Calculated properties

Q: What does r2SCAN give for Y2C electride (-1.5% biaxial strain parallel to (10-10))?
A: The volume is 22.6 Å³ per atom.
As measured, unstrained Y2C (R-3m) has a volume of 22.71 Å³/atom (diffraction).

Q: What does BEEF-vdW give for tetragonal Ti8Rh (No. 139)?
A: The volume is 16.5 Å³ per atom.

Task: estimate the PET-OMAD-S (machine-learned potential) result for tetragonal LiTiPtGa (No. 131).
Answer: volume 14.2 Å³ per atom

Q: What does rVV10 give for PdNb2S6 (C2/m) (at 2 GPa)?
A: The volume is 19.1 Å³ per atom.

Task: estimate the HSE06 result for trigonal Ba2CaScTi2O9 (No. 164).
Answer: volume 12.8 Å³ per atom

Q: What does r2SCAN give for Ir3CuAl6 (P3m1)?
A: The volume is 15.4 Å³ per atom.

Q: What does PBEsol give for orthorhombic LaPtAlGe (No. 63) (ε_[010] = -2%, uniaxial)?
A: The volume is 20.5 Å³ per atom.

Task: estimate the PBEsol result for KInPo (P21/m).
Answer: volume 38.3 Å³ per atom

Task: estimate the PET-MAD-S 1.6 (machine-learned potential) result for InGa6As5P2 (Imm2).
Answer: volume 22.8 Å³ per atom

Q: What does PBEsol give for tetragonal Ti2RuNi2Pt5 (No. 123)?
A: The volume is 13.9 Å³ per atom.

Q: What does r2SCAN give for monoclinic La2Mo2C3 (No. 12) (+1.5% biaxial strain parallel to (100))?
A: The volume is 16.8 Å³ per atom.

Q: What does PBEsol give for hexagonal Mn4C2PSe (No. 187)?
A: The volume is 10.6 Å³ per atom.

Task: estimate the PET-MAD-S 1.6 (machine-learned potential) result for tetragonal MgCu2WN4 (No. 121) (ε_[100] = +1.5%, uniaxial).
Answer: volume 11.8 Å³ per atom

Q: What does PBEsol give for monoclinic Rb2OsRuF12 (No. 5)?
A: The volume is 20.7 Å³ per atom.

Task: estimate the r2SCAN result for tetragonal Y2Sn (No. 129).
Answer: volume 29.2 Å³ per atom

Q: What does MACE-MPA-0 (machine-learned potential) give for orthorhombic SiO2 (No. 19) (-1% biaxial strain parallel to (001))?
A: The volume is 15.2 Å³ per atom.
Experimentally, unstrained SiO2 (P212121) has a volume of 15.57 Å³/atom (diffraction).

Task: estimate the r2SCAN result for monoclinic Ca2SiO4 (No. 11).
Answer: volume 13.1 Å³ per atom
Measurements on Ca2SiO4 (P21/c) find a volume of 12.32 Å³/atom (diffraction).

Q: What does r²SCAN+D3(BJ) give for C14H10N4S4 (C2/m) (-3.6% uniaxial strain along [001])?
A: The volume is 10.7 Å³ per atom.

Task: estimate the PET-MAD-S 1.6 (machine-learned potential) result for monoclinic Cu2SiSe3 (No. 14).
Answer: volume 20.8 Å³ per atom

Task: estimate the MACE-MPA-0 (machine-learned potential) result for cubic VSi4 (No. 229).
Answer: volume 15.8 Å³ per atom

Q: What does N12 give for orthorhombic In4GaAsSb4 (No. 44)?
A: The volume is 32.2 Å³ per atom.

Task: estimate the rSCAN result for GeSc2Se2Te2 (R-3m).
Answer: volume 30.1 Å³ per atom

Q: What does r²SCAN+rVV10 give for trigonal SnY4S7 (No. 164) (P = 0.5 GPa)?
A: The volume is 24.9 Å³ per atom.

Q: What does r2SCAN give for ZnHgSeTe (P3m1)?
A: The volume is 28.9 Å³ per atom.